DFT results

With optB88-vdW, we obtain for Nb2SnC MAX phase [P63/mmc] a cell volume per atom of 16 Å³/atom. Calculations on RbAg2SbS4 [P3_221] with DFT (LDA) yield a cell volume per atom of 25 Å³/atom. Measurements on it find a volume of 26.49 Å³/atom (diffraction). With r2SCAN+D3, we obtain for matlockite-type PbBrF a cell volume per atom of 22 Å³/atom. Measurements on it find a volume of 22.10 Å³/atom (diffraction). Calculations on zinc-blende AlP [F-43m] with PBE0 yield a cell volume per atom of 21 Å³/atom.